Simulation summary

## Au2Al, film with its surfaces parallel to the (001) planes, roughly 11 angstroms thick
optPBE-vdW results
density of states within about 0.2 eV of the Fermi level: 0.353 states/eV per atom

## orthorhombic ordered Mo0.5W0.5Ru2Ni2 (Amm2)
HSE06 hybrid DFT results
calculated band gap: 0.0 eV

## Zr4Al (I4/m), (110) surface, 9.9 Å film
HSE06 hybrid DFT results
density of states within about 0.2 eV of the Fermi level: 1.015 states/eV per atom

## MgLa2HfO6 (R-3)
SevenNet-l3i5 (machine-learned potential) results
formation energy: -3.4 eV/atom

## orthorhombic Si2CN4 (Aea2), Sn incorporated on the C sublattice, site fraction 1/4
HSE06 hybrid DFT results
lattice constant a: 5.466 Å
lattice constant b: 13.86 Å
lattice constant c: 4.868 Å
mean distance from the doped site to its 2 nearest neighbours: 1.867 Å
change in volume per atom: -2.451 %

## tetragonal CaPtAuAl2 (P4/nmm), (100) facet, slab thickness = 6.4 Å
r2SCAN+SOC results
remark: doubtful
density of states within about 0.2 eV of the Fermi level: 0.350 states/eV per atom

## rhombohedral Ni2Sn3 (R-3c)
r2SCAN meta-GGA results
volume: 20 Å³/atom

## rhombohedral Nb2Co3Zn2 (R-3m), (0001) facet, slab thickness = 12.6 Å
GGA-PBEsol results
surface energy: 1.2 J/m2

## tetragonal CuInSn (P4/nmm), (100) facet, slab thickness = 6.7 Å
DFT-LDA results
remark: doubtful
density of states within about 0.2 eV of the Fermi level: 0.581 states/eV per atom

## SnZnSeTe (Cm), neutral Se vacancy, 36-atom cell
HSE06 hybrid DFT results
calculated widest gap near the Fermi level: 0.658 eV
calculated gap between filled and empty levels: 0.658 eV

## scheelite ScVO4
HISS results
calculated band gap: 4.8 eV
observed: ScVO4 (I41/amd): optical gap = 3.49 eV (77 K, lowest band of the luminescence excitation spectrum)

## tetragonal Mg2AgAlS4 (I-42m), Fe incorporated on the Mg sublattice, site fraction 1/16
GGA-PBEsol results
net spin moment of the cell: 4 μB
largest spin moment on one atom: 3.171 μB